Calculated properties

| Formula | Space group | Case | experiment | Theory | Ionization energy [eV] |
|---|---|---|---|---|---|
| Hf3ZrSe8 | C2/m | sheet, 1 layer | - | r2SCAN+D3(BJ) | 5.9 |
| rock-salt MgS | Fm-3m, cubic | (001) surface, 7.8 Å film | - | HSE06@PBE | 6.3 |
| AuBr | P42/ncm | sheet, 4 layers | - | HSE06@PBE | 5.8 |
| 3C-AlN | - | (110) surface, 7.7 Å film | AlN (P63mc): ionisation energy 9.5 eV (air-exposed epitaxial film, unchanged after sputter and anneal, synchrotron ARUPS) | DFT-PBE | 5.4 |
| Al4AsSb3 | R3m, rhombohedral | (11-20) surface, 4.3 Å film | - | PBE+D3(BJ) | 5.3 |
| InGaP2 | P3m1, trigonal | (11-20) surface, 8.1 Å film | - | HSE06@PBE | 5.8 |
| GaSe | P63/mmc, hexagonal | (11-20) surface, 7.7 Å film | GaSe (P-6m2): ionisation energy 5.4 eV (ultraviolet photoemission in ultrahigh vacuum) | DFT-PBE | 5.0 |
| MgZnO2 | P3m1 | (11-20) surface, 9.9 Å film | - | TPSS | 5.7 |